First-principles data

| Compound | Symmetry | Case | observed | Functional | Remark | net magnetization [μB/atom] |
|---|---|---|---|---|---|---|
| LiVF₄ | #109 | +3.6% biaxial (100) strain at constant perpendicular cell length | - | DFT (PBEsol) | - | 0.33 |
| Cs₂MnSnTe₄ | #70 | ε_[010] = +1.2%, uniaxial | - | DFT (PBE) | - | 0.62 |
| Sr6Y2Fe4O15 | C2 | - | - | PBE+U | - | 0.00 |
| cubic perovskite SrCoO3 | Pm-3m | -2.4% biaxial strain in the (001) plane | SrCoO3 (Pm-3m): net moment = 0.5 μB/atom (on a bulk sample) | DFT-LDA | - | 0.50 |
| KCuVN₂ | #115 | (001) in-plane biaxial strain of -1.5% | - | DFT-LDA | doubtful | 0.02 |
| europium telluride | #225 | ε_[111] = -2%, uniaxial | - | DFT (PBE) | - | 3.49 |
| EuBi3 | P4/mmm | +1.5% biaxial strain in the (001) plane | - | WC | - | 0.00 |
| V₆AuSi | #200 | - | - | r2SCAN meta-GGA | - | 0.41 |